Simulation summary

PET-MAD-S 1.6 (machine-learned potential) gives ordered Hf0.5Ti0.5O2 (space group P-4m2, No. 115) (9 GPa) an average volume per atom of 10 Å³/atom. MACE-MPA-0 (machine-learned potential) gives Pb2HfTiO6 (space group Pmm2, No. 25) an average volume per atom of 14 Å³/atom. PBE predicts that AlTiTaO6 (space group P42nm, No. 102) has an E_form of -3.0 eV/atom. PET-MAD-S 1.6 (machine-learned potential) predicts that C15 NaAu2 (-0.5% isotropic strain within the (001) plane) has an E_strain of 0.283 meV per atom and a ⟨σ∥⟩ (tension positive) of -0.448 GPa. PBE gives CoPtGeSi (space group P21, No. 4) (-1.2% [100] uniaxial strain) an average volume per atom of 14 Å³/atom. PET-MAD-S 1.6 (machine-learned potential) gives 6H-SiC (space group P63mc) (started as P63mc (form 1)) an average volume per atom of 10 Å³/atom. In experiments on it, the volume is 10.36 Å³/atom (6-layer polytype, diffraction). GLLB-SC gives beta-trisilicon tetranitride (applied [11-20]–[1-100] shear of +4.5%) a me* of 0.44 m₀. Experimentally, Si3N4 (amorphous) has an electron mass of 0.5 m_e (film, approximate value). r²SCAN+D3(BJ) predicts that RuO4 (space group C2/c) (-0.8% uniaxial strain along [001]) has a me* of 2.33 m₀.